Computed values

Ba$_2$SiO$_2$S$_2$(010) slab [P2$_1$/m, #11], 12.1 Å thick layer by r²SCAN+D4 => calculated minimum direct band gap 3.735 eV
AgCd2AlSe4 [I-42m] by SCAN+rVV10 => calculated minimum direct band gap 1.156 eV
Sc$_2$S$_3$(001) slab [Fddd, #70], 16.4 Å thick layer by hybrid DFT (HSE06) => calculated minimum direct band gap 2.307 eV; vs experiment: bulk Sc2S3 (Fddd): band gap 2.78 eV
MgZn$_2$S$_3$(010) slab [Imm2, #44], 5.8 Å thick layer by sX-LDA => calculated minimum direct band gap 3.514 eV
Ca$_2$NCl [P6$_3$/mmc, #194] by HISS => calculated minimum direct band gap 4.227 eV
Rb$_2$KOCl(110) slab [Cmcm, #63], 3.9 Å thick layer by HSE12s => calculated minimum direct band gap 1.780 eV
SnTe [Pnma, #62] by hybrid DFT (HSE06) => calculated minimum direct band gap 0.992 eV; vs experiment: SnTe (Fm-3m): band gap 0.2 eV
ordered Sc$_{0.5}$Al$_{0.5}$N(11-20) slab [P3m1, #156], 6.6 Å thick layer by hybrid DFT (HSE06) => calculated minimum direct band gap 3.378 eV
Mg$_2$GeO$_4$ [Pbam, #55] by hybrid DFT (HSE06) => calculated minimum direct band gap 5.410 eV; vs experiment: Mg2GeO4 (spinel, Fd-3m): optical gap 5.1 eV (film, spectroscopic ellipsometry)
Rb$_3$LuF$_6$(010) slab [C2/m, #12], 6.6 Å thick layer by DFT (r2SCAN) => calculated minimum direct band gap 5.394 eV
Ra2PdO3 [Immm] by rMS-RPBEl => calculated minimum direct band gap 0.728 eV
Sr$_2$ZnNAs(010) slab [P2$_1$/m, #11], 4.0 Å thick layer by hybrid DFT (HSE06) => calculated minimum direct band gap 1.449 eV